DFT results

ordered CdAs1.25P0.75 (P2) was studied in r²SCAN, where its mean atomic volume equals 24.3 Å³/atom.
K3Ag2AuCl6 (C2/m) was studied in PBEsol+D3(BJ) (remark: doubtful: it includes the strain energy of another functional's geometry), where its ΔE_mix vs. C2/m KAuCl2 and C2/m KAgCl2 equals -1.547 meV atom⁻¹.
Within HSE, Ag2CdSiS4 (I-42m) is found to have a computed smallest direct gap of 2.250 eV. Experiment gives Ag2CdSiS4 (Pmn21) a band gap of 2.56 eV (powder, diffuse reflectance).
Within HSE, CsKS (P4_2/mmc) is found to have a mean atomic volume of 40.5 Å³/atom.
YPd (Cmcm) was studied in MS-PBEl, where its N(E) within ~0.2 eV of E_F equals 0.677 states/eV per atom and its ⟨v_F⟩ equals 4.699 10⁵ m/s.
Within r2SCAN+D4, CsC (P-62m) (remark: without LO-TO splitting) is found to have an ω_max(Γ) of 1876 cm^-1.
La2CuAg (R3m) was studied in PET-OMat-S (machine-learned potential), where its mean atomic volume equals 29.5 Å³/atom.
Within PET-OMat-S (machine-learned potential), Pb2SiGe2 (Cm) is found to have a bulk modulus K of 41 GPa.
CaAg3Ga2 (Cmmm) was studied in HSE, where its frequency of the lowest Γ-point optical mode (negative values denote imaginary frequencies) equals 50.00 cm^-1.
Within GGA-PBEsol, Mg3NbSbO8 (R3m) is found to have an E_form of -2.33 eV atom⁻¹.
ordered Ba0.5Sr0.5 (P6_3/mmc) was studied in GGA-PBEsol (remark: doubtful), where its ab-plane electron-phonon resistivity at 300 K equals 69.02 uOhm cm, its ρ_c (phonon-limited, 300 K) equals 54.53 uOhm cm and its mean free path l_e of conduction electrons at 300 K equals 6.279 nm.
Within HSE, MgGa3O (Pm-3m) is found to have a computed band gap E_g of 0.00 eV.
Within r²SCAN, IrSiGe (Pmn21) is found to have a N(E) within ~0.4 eV of E_F of 0.354 states/eV per atom, a maximum phonon frequency at Γ (simulation cell) of 436.8 cm^-1 and a ΔE_mix vs. Pnnm IrGe2 and Pnnm IrSi2 of -12.02 meV atom⁻¹.
Within HSE, scandium sesquisulfide (C2/m) is found to have a computed band gap E_g of 1.93 eV. Experiment gives Sc2S3 (Fddd) an optical gap of 2.53 eV (at an unstated temperature, by diffuse reflectance, on a powder).
Within GGA-PBEsol, alpha-cobalt (P6_3/mmc) (+1% [1-100] uniaxial strain) is found to have a N(E) within ~0.2 eV of E_F of 0.845 states/eV per atom, a spin polarisation of the electronic states near the Fermi level of -61.70 %, a maximum atom-resolved spin moment of 1.634 μB, an elastic strain energy of 0.974 meV atom⁻¹ and a longitudinal stress in uniaxial tension (+) or compression (−) of 3.054 GPa. Experiment gives unstrained Co (P63/mmc) an ordered moment of 1.71 μB (powder, for Co).
LaV2Si2C (P4/mmm) was studied in PET-OMAD-S (machine-learned potential), where its stiffness matrix element C44 equals 92.19 GPa, its Poisson's ratio from the Hill-averaged bulk and shear moduli equals 0.240, its speed of sound (longitudinal, polycrystalline) equals 6.789 km s⁻¹, its polycrystalline transverse sound velocity equals 3.973 km s⁻¹ and its Debye temperature from elastic constants equals 532.1 K.